First-principles data

## TiMo2TaS8 (space group Pmm2)
rVV10 results
energy of formation: -1.06 eV/atom

## La2MoSbSe2 (space group P-4m2), on the lattice of La2MoSbTe2
DFT-PBE results
mean distance to the nearest neighbour: 3.023 Å
mean distance from the Se site to its 4 nearest neighbours: 3.065 Å

## Y3Co2Si2 (space group Pbcm)
DFT-PBE results
largest spin moment on one atom: 0.000 μB

## CuAuO2 (space group R-3m)
BLYP results
remark: doubtful: the run may have ended in a false, metastable or unconverged electronic or spin state
net moment: 0.00 μB/atom

## WMoS2Se2 (space group P-6m2), -1% uniaxial strain along [1-100]
PBE+D3(BJ) results
calculated smallest direct gap: 1.211 eV
experiment: WMoS2Se2 (alloy, P63/mmc): optical gap 1.74 eV (nanostructure, UV-Vis absorbance)

## Tl2CdSe2O6 (space group R-3m)
PW91 results
remark: doubtful: it includes the strain energy of another functional's geometry
energy of formation: -0.87 eV/atom

## HfSi2N4 (space group Pm), on the lattice of GeSi2N4
HSE06@PBE results
calculated smallest direct gap: 3.497 eV

## AlSc3O6 (space group R3), +3% uniaxial strain along [0001]
AM05 results
remark: doubtful
mean electron mass: 2.35 m_e

## Ca5Ni2Cd (space group I4/mcm)
DFT-PBE results
lattice constant a: 7.700 Å
lattice constant c: 14.84 Å

## Zr3Ti3In2C2 (space group P-4m2), +0.75% biaxial strain in the (001) plane
DFT-r2SCAN results
calculated band gap: 0.00 eV

## ordered Sn0.5Ge0.5S, nanosheet
PET-OMAD-S (machine-learned potential) results
mean in-plane Young's modulus of the sheet: 29.69 N/m

## CoAs2 (space group Pnnm), +2% uniaxial strain along [100]
DFT-PBE results
longest distance from Co to its first shell of neighbours: 2.383 Å
mean transverse strain: -0.720 %

## In2GaAlP4 (space group P3m1)
DFT-PBE results
mean electron mass: 0.11 m_e

## tetragonal BiOCl
r2SCAN+D3(BJ) results
hole mass (harmonic mean over directions): 1.075 m_e

## AuGa3 (space group Fm-3m)
DFT-PBEsol results
density: 9.656 g/cm³
mean distance to the nearest neighbour: 2.831 Å
lattice constant a: 6.537 Å
shortest distance from Au to another atom: 2.831 Å

## CsHgMoS4 (space group F-43m)
DFT-r2SCAN results
volume: 48.6 Å³/atom

## B3 ZnO
DFT (LDA) results
shear modulus (Hill average): 42.36 GPa
Young's modulus (Hill average): 116.9 GPa
energy relative to the wurtzite structure: 6.36 meV/atom
experiment: ZnO (P63mc): Young's modulus 127 GPa; ZnO (hexagonal, P63mc): shear modulus 45 GPa (293 K, polycrystal average from single-crystal data)

## PbIn2ZrO6 (space group R32)
DFT-PBE results
volume: 14.0 Å³/atom

## InAlAsSb (space group Pmm2), -1.5% biaxial strain in the (100) plane
PET-OMAD-S (machine-learned potential) results
energy relative to the unstrained cell: 3.703 meV/atom
mean in-plane stress, positive in tension: -1.405 GPa

## MgGaAlO4 (space group Imma), -1% biaxial strain in the (001) plane
DFT-PBE results
lattice constant a: 5.774 Å
lattice constant b: 5.853 Å
lattice constant c: 8.428 Å
density: 4.314 g/cm³
mean distance to the nearest neighbour: 1.955 Å
shortest distance from Al to its first shell of neighbours: 1.943 Å

## La3AlC (space group Pm-3m)
PBE+D3(BJ) results
volume: 27.7 Å³/atom

## MgCo2O3 (space group P3m1), at 16 GPa
DFT-PBEsol results
largest spin moment on one atom: 2.086 μB

## MgF2 (space group P6222)
DFT-PBEsol results
lowest optical phonon at the zone centre (negative if imaginary): 14.84 cm⁻¹
mean electronic relative permittivity: 1.507
long-wavelength refractive index (mean over directions): 1.228
birefringence (extraordinary less ordinary index): 0.002
experiment: MgF2 (P42/mnm): refractive index 1.38 (at 500 nm), size of the birefringence 0.012 (single crystal, at 589.3 nm); MgF2 (rutile, P42/mnm): electronic permittivity 1.9

## ordered Si0.625Ge0.375 (space group P-43m), -1.5% uniaxial strain along [110]
DFT-PBEsol results
energy relative to the unstrained cell: 2.240 meV/atom
uniaxial stress, positive in tension: -2.269 GPa

## GdNi9Ge4 (space group I4/mcm)
PBE+U results
net moment: 0.52 μB/atom

## CsRbSnI6 (space group F-43m)
DFT-PBE results
remark: without LO-TO splitting
top optical phonon: 150 cm-1

## GeSe, nanosheet
DFT-PBEsol results
lattice constant a: 3.945 Å
lattice constant b: 4.049 Å
mean distance to the nearest neighbour: 2.504 Å
height between the outermost atoms: 2.648 Å

## tetragonal BaFe2As2 (space group I4/mmm)
DFT-PBE results
remark: doubtful
lattice constant a: 3.971 Å
lattice constant c: 12.62 Å
density: 6.652 g/cm³
mean distance to the nearest neighbour: 2.541 Å
shortest distance from As to its first shell of neighbours: 2.321 Å
longest distance from As to its first shell of neighbours: 2.321 Å
experiment: a = 3.957, c = 12.969 Å (tetragonal, 175 K)

## PdPtSbCd (space group P3m1)
PET-MAD-S 1.6 (machine-learned potential) results
shear modulus (Hill average): 25.64 GPa
Young's modulus (Hill average): 71.33 GPa
elastic constant C11: 129.3 GPa
elastic constant C12: 110.1 GPa
elastic constant C13: 83.34 GPa
elastic constant C33: 173.0 GPa

## ordered ZnS0.5Se0.5 (space group Pmn21), -0.8% biaxial strain in the (010) plane
Stillinger-Weber (force field) results
volume: 21.2 Å³/atom

## 2H-SiC (space group P63mc), +0.75% biaxial strain in the (0001) plane
DFT-PBE results
energy relative to the unstrained cell: 2.021 meV/atom
mean in-plane stress, positive in tension: 4.257 GPa

## SrBaHfTiO6 (space group P4/mmm)
DFT-r2SCAN results
density: 6.834 g/cm³
mean distance to the nearest neighbour: 2.162 Å
lattice constant a: 4.062 Å
lattice constant c: 16.12 Å
mean distance from the Ti site to its 6 nearest neighbours: 2.002 Å